At the r²SCAN level, Ta<sub>3</sub>Pd<sub>2</sub>PtIn<sub>3</sub> (P-62m, no. 189) shows an average DOS within approximately ±0.2 eV of the Fermi level of 0.622 states/eV per atom.
According to PBEsol, In<sub>4</sub>SnS<sub>4</sub> (Pa-3, no. 205) (lattice parameters set to In<sub>4</sub>SnSe<sub>4</sub> values) has a lowest optical phonon frequency at Γ (imaginary shown as negative) of 33.61 cm⁻¹.
At the HSE06+D3 level, Mg<sub>2</sub>Al<sub>2</sub>Se<sub>3</sub>Te<sub>2</sub> (P-3m1, no. 164) shows a calculated VBM–CBM gap of 2.6 eV.
According to TASK, Zr3Ru (Pm-3n) has a reflectivity at 589 nm of 62.30 %, a refractive index at a wavelength of 589 nm of 3.893, a 589 nm extinction coefficient of 4.166, a refractive index at a wavelength of 193 nm of 1.363 and a 193 nm extinction coefficient of 2.369.
According to LDA, Mg<sub>2</sub>RuCu (P4/mmm, no. 123) has a volume of 14 Å3/atom.
At the r²SCAN level, Ga<sub>4</sub>NAsSb<sub>2</sub> (P3m1, no. 156) shows an average DOS within approximately ±0.2 eV of the Fermi level of 0.173 states/eV per atom.
At the GFN1-xTB (tight binding) level, Pb3CdSe4 (I4/mmm) shows a volume of 26 Å3/atom.
According to HSE06, ZnSi<sub>5</sub> (Cmmm, no. 65) has an average DOS within approximately ±0.2 eV of the Fermi level of 0.378 states/eV per atom.
At the HSE06+BSE level, CS<sub>2</sub> (P4<sub>2</sub>/mnm, no. 136) (under 2 GPa pressure) shows an exciton binding energy (lowest direct state) of 1.580 eV and an excitation energy of the lowest-lying bright excitonic state of 2.073 eV.
According to r2SCAN+D3(BJ), KrF<sub>3</sub> (P2<sub>1</sub>/c, no. 14) (under 0.5 GPa pressure) has a volume of 16 Å3/atom.
According to r²SCAN, TiVGe<sub>4</sub> (F222, no. 22) has a longest Ti bond length in the first coordination shell of 2.849 Å.
At the PBEsol+SOC level, ordered Sn<sub>0.5</sub>Ge<sub>2.5</sub>C (Pmm2, no. 25) (remark: doubtful: it includes the strain energy of another functional's geometry) shows a formation energy of 0.4 eV atom⁻¹.
At the HSE06+D3 level, C<sub>8</sub>H<sub>4</sub>N<sub>2</sub> (P2<sub>1</sub>/c, no. 14) (under 3 GPa pressure) shows a volume of 10 Å3/atom. In experiments on C8H4N2 (P21/c) at ambient pressure, the volume is 11.77 Å³/atom (293 K, diffraction).
At the MACE-MPA-0 (machine-learned potential) level, GaAsO<sub>3</sub> (R3m, no. 160) shows a lowest optical phonon frequency at Γ (imaginary shown as negative) of 180.1 cm⁻¹.
According to PET-OMat-S (machine-learned potential), ScIn<sub>3</sub>C<sub>3</sub> (P6<sub>3</sub>/mmc, no. 194) has a volume of 16 Å3/atom.
At the PET-OMAD-S (machine-learned potential) level, TlPbBr<sub>3</sub> (R-3c, no. 167) shows a volume of 36 Å3/atom.
According to r²SCAN, Zr3Co2Cu3 (P-62m) has a volume of 16 Å3/atom.
According to EV93, NbMo<sub>3</sub>Co<sub>3</sub> (P-6m2, no. 187) has an average DOS within approximately ±0.2 eV of the Fermi level of 1.004 states/eV per atom.
At the r²SCAN level, AuCu<sub>3</sub>Sn<sub>4</sub> (C2/m, no. 12) (-0.8% biaxial strain parallel to (100)) shows a longest Sn bond length in the first coordination shell of 2.802 Å and an out-of-plane strain normal to (100) of 0.570 %.
According to r²SCAN, HfNiAl (P-62m, no. 189) (uniaxial strain ε = -2.4% along [1-100]) has an avg. transverse strain ε<sub>T</sub> of 1.090 %.
At the PBEsol level, Au3Ag7 (C2/m) shows an average DOS within approximately ±0.2 eV of the Fermi level of 0.253 states/eV per atom, a Voigt–Reuss–Hill shear modulus of 34.89 GPa, an isotropic Young's modulus in the Voigt–Reuss–Hill (VRH) scheme of 96.39 GPa, a Poisson's ratio (Voigt–Reuss–Hill average) of 0.382, a polycrystalline longitudinal sound velocity of 3.691 km/s and a shear sound speed (polycrystalline) of 1.616 km/s.
At the HSE06 level, CaPt<sub>4</sub>Ag (F-43m, no. 216) shows a volume of 18 Å3/atom.
According to r²SCAN, LaPdSn<sub>2</sub> (Pnma, no. 62) (remark: doubtful) has an average DOS within approximately ±0.4 eV of the Fermi level of 0.435 states/eV per atom.
At the MACE-MPA-0+D3(BJ) (machine-learned potential) level, Ba<sub>2</sub>Ca<sub>2</sub>AsBiS (I4mm, no. 107) shows an elastic modulus C<sub>44</sub> of 7.53 GPa, a Poisson's ratio (Voigt–Reuss–Hill average) of 0.287, a polycrystalline longitudinal sound velocity of 3.539 km/s, a shear sound speed (polycrystalline) of 1.933 km/s and a θ<sub>D</sub> from elastic constants of 199.3 K.
At the PBEsol level, Hf<sub>2</sub>WC<sub>2</sub>N (Imm2, no. 44) shows an average DOS within approximately ±0.2 eV of the Fermi level of 0.319 states/eV per atom.
According to r²SCAN, YbBiO<sub>4</sub> (I4<sub>1</sub>/amd, no. 141) (remark: doubtful: the cell is unstable against strain in DFT) has an elastic modulus C<sub>11</sub> of 212.2 GPa, an elastic modulus C<sub>12</sub> of 58.22 GPa, an elastic modulus C<sub>13</sub> of 94.69 GPa, an elastic modulus C<sub>33</sub> of 303.2 GPa and an elastic modulus C<sub>44</sub> of 52.29 GPa.
At the PBEsol level, IrNi<sub>2</sub>Ge<sub>4</sub> (R-3m, no. 166) shows a formation energy of -0.3 eV atom⁻¹.
According to PET-OMat-S (machine-learned potential), MoCoSi (P4/nmm, no. 129) has a volume of 13 Å3/atom.
According to EAM (force field), Ni7Co (R-3m) has a volume of 11 Å3/atom.
According to PET-OMat-S (machine-learned potential), Mn<sub>4</sub>PdPtNi<sub>4</sub> (P4/m, no. 83) has a Voigt–Reuss–Hill shear modulus of 62.71 GPa, an isotropic Young's modulus in the Voigt–Reuss–Hill (VRH) scheme of 165.1 GPa, an elastic modulus C<sub>11</sub> of 220.3 GPa, an elastic modulus C<sub>12</sub> of 83.21 GPa, an elastic modulus C<sub>13</sub> of 139.5 GPa and an elastic modulus C<sub>33</sub> of 190.9 GPa.
At the LDA level, InGa<sub>2</sub>Al<sub>3</sub>P<sub>6</sub> (R3, no. 146) shows a volume of 21 Å3/atom.
At the PBEsol level, MnNi10 (C2/m) (+1.2% uniaxial strain along [010]) shows a volume of 11 Å3/atom.